orthorhombic Ni2CoMn [Pmmm], -2.4% [100] uniaxial strain
functional: MEAM (force field)
E_strained − E_unstrained: 4.643 meV atom⁻¹
uniaxial normal stress (compression negative): -5.684 GPa

SiGe [Cm], -3% uniaxial strain along [100]
functional: DFT (PBEsol)
volume per atom: 21.5 Å3/atom

orthorhombic CuPt3 [Pmmm]
functional: r2SCAN meta-GGA
remark: doubtful: it includes the strain energy of another functional's geometry
enthalpy of formation: -0.07 eV per atom

hexagonal La2O3, +3% equibiaxial strain in (0001), other strain components zero
functional: DFT (PBEsol)
remark: without LO-TO splitting
maximum zone-center phonon frequency (no LO-TO splitting): 421 1/cm
experimental value: unstrained La2O3 (P-3m1): highest zone-centre phonon 408 cm⁻¹ (single crystal, Raman spectroscopy)

rhombohedral Al3Ga2As4Sb [R3m]
functional: DFT (PBE)
volume per atom: 24.9 Å3/atom

tetragonal Ga4NP3 [P-4m2], [100], [001] shear strain component = +6.75%
functional: PET-OMAD-S (machine-learned potential)
E_strained − E_unstrained: 16.48 meV atom⁻¹
τ: 4.423 GPa

TiTa2Nb2Ru5 [P4/mmm]
functional: DFT-LDA
remark: doubtful: it includes the strain energy of another functional's geometry
enthalpy of formation: -0.34 eV per atom

rock-salt NaF [Fm-3m]
functional: GW (G0W0 from PBE)
calculated VBM–CBM gap: 10.37 eV
experimental value: band gap 11.6 eV (NaCl structure)

rhombohedral TiSiC2 [R3m], in the MoSiC2 lattice
functional: DFT (PBE)
average distance from each atom to its closest neighbor: 1.935 Å
average Ti-site bond length (4 nearest neighbors): 2.036 Å

Ag4VO4 [I-4], +1% biaxial strain in the (100) plane
functional: DFT (PBEsol)
E_strained − E_unstrained: 0.677 meV atom⁻¹
half-trace of the in-plane stress tensor (compression negative): 0.913 GPa

cubic LuS [F-43m]
functional: r2SCAN meta-GGA
enthalpy of formation: -1.75 eV per atom
experimental value: LuS (Fm-3m): formation enthalpy -416.6 kJ/mol (powder, 298 K, Knudsen effusion mass spectrometry with Gibbs-Duhem integration)

monoclinic PdZrS4 [P2/m]
functional: rVV10
remark: doubtful: the gap is so narrow that the bands may be crossed or inverted
calculated VBM–CBM gap: 0.08 eV

CdMnPI [Cm], -1% biaxial strain in the (001) plane
functional: optB86b-vdW
net spin moment: 0.00 μB/atom

tetragonal GeSi5N8 [I-4], +1.5% [110] uniaxial strain
functional: GFN1-xTB (tight binding)
CBM effective mass: 0.93 m0

rhombohedral AlInZn3O6 [R3m], 3 GPa
functional: DFT (PBEsol)
lattice parameter a: 3.276 Å
c lattice constant: 41.44 Å
density ρ: 5.612 g cm⁻³
average distance from each atom to its closest neighbor: 1.963 Å
smallest first-neighbour distance of indium: 1.918 Å
longest In bond length in the first coordination shell: 1.918 Å

MoPtTe4 [P-3m1]
functional: DFT (PBEsol)
volume per atom: 24.7 Å3/atom

gamma-CuBr [F-43m], +1% [111] uniaxial strain
functional: GFN1-xTB (tight binding)
E_strained − E_unstrained: 0.347 meV atom⁻¹
uniaxial normal stress (compression negative): 0.458 GPa

orthorhombic NiCo2Fe3 [Cmmm]
functional: DFT (PBE)
net spin moment: 2.06 μB/atom

cubic PtMo3 [Pm-3m]
functional: SCAN
electronic density of states near the Fermi level (within about 0.2 eV): 0.705 states/eV per atom

triclinic LaYSiGeO7 [P1], under biaxial strain of +1.2% in the (010) plane
functional: MACE-MPA-0 (machine-learned potential)
volume per atom: 14.8 Å3/atom

cubic NiSi2 [Fm-3m], under biaxial strain of -1.2% in the (001) plane
functional: GFN1-xTB (tight binding)
E_strained − E_unstrained: 0.028 meV atom⁻¹
half-trace of the in-plane stress tensor (compression negative): 0.149 GPa

MnP-type IrSi, 2.5 GPa
functional: r2SCAN meta-GGA
lattice parameter a: 5.539 Å
unit-cell parameter b: 3.227 Å
c lattice constant: 6.276 Å
density ρ: 13.05 g cm⁻³
average distance from each atom to its closest neighbor: 2.404 Å
smallest first-neighbour distance of silicon: 2.404 Å
experimental value: IrSi (Pnma) at ambient pressure: density 13.1 g/cm³; IrSi (Pnma): a = 5.558, b = 3.211, c = 6.273 Å (diffraction, on the paper's own axes)

Sn3S4Se2 [P-3m1], +0.75% biaxial strain in the (0001) plane
functional: DFT-LDA
calculated VBM–CBM gap: 0.65 eV

orthorhombic Hf2SiRuN4 [Pmmm]
functional: PET-OMat-S (machine-learned potential)
enthalpy of formation: -0.83 eV per atom

hexagonal close-packed Ta
functional: DFT (PBEsol)
electronic density of states near the Fermi level (within about 0.2 eV): 1.257 states/eV per atom
E − E_bcc: 289.4 meV atom⁻¹

cubic Cr4CN3 [Pm-3m], 7.5 GPa
functional: LDA (VWN)
net spin moment: 0.59 μB/atom

hexagonal NbLiNCl [P-6m2], 9 GPa
functional: PET-OMat-S (machine-learned potential)
volume per atom: 12.2 Å3/atom

GaS, ultrathin sheet
functional: HSE06@PBE
calculated VBM–CBM gap: 3.35 eV

orthorhombic SiPBr [Ima2], +2% [001] uniaxial strain
functional: DFT-LDA
calculated VBM–CBM gap: 0.84 eV

BaCrS2 [P4/nmm]
functional: r2SCAN meta-GGA
remark: doubtful
electronic density of states near the Fermi level (within about 0.2 eV): 0.124 states/eV per atom
spin polarisation of the electronic states near the Fermi level: 97.84 %

MoSeTe, ultrathin sheet
functional: HSE06 hybrid DFT
remark: doubtful
conduction band minimum below the vacuum level: 3.99 eV

monoclinic PtCo3SiGe [Pm]
functional: SevenNet-0 (machine-learned potential)
remark: without LO-TO splitting
maximum zone-center phonon frequency (no LO-TO splitting): 370 1/cm